First-principles data

Crystal & Symmetry & System & Method & Remark & Result & measured \\
\hline
Al2Se3 & R3 & +1.5% biaxial strain in the (0001) plane & WC & - & computed band gap 0.8 eV & unstrained Al2Se3 (defect wurtzite, P63mc): band gap 3.1 eV (300 K) \\
MnFe2Pd4Ni5 & Pmm2 & -1% biaxial strain in the (001) plane & DFT-PBE & - & net spin moment 1.2 Bohr magnetons per atom & - \\
Cu2NiSn & Pm & - & MACE-MPA-0 (machine-learned potential) & without LO-TO splitting & top zone-centre optical mode 209 cm⁻¹ & - \\
CdVO$_3$ & Cmcm, #63 & optimized starting from the Cmc2_1 phase & revTPSS & - & net spin moment 0.2 Bohr magnetons per atom & CdVO3 (Pnma): net moment 0.2 μB/atom (roughly, at 2 K, by SQUID magnetometry, on a polycrystal) \\